Computed values

We ran PET-MAD-S 1.6+D3(BJ) (machine-learned potential) on Hf4ZrS10 (hafnium zirconium sulfide) [C2/m] and found that its atomic volume is 22.4 Å3/atom.

We ran HSE12s on the (0 1 0) surface plane of Li2ZrO3 (lithium zirconium oxide) [Cmmm] (thickness t = 9.5 Å) and found that its computed bandgap is 5.62 eV. In the lab, bulk Li2ZrO3 (C2/c) shows a smallest direct gap of 5.5 eV (powder, UV-vis diffuse reflectance).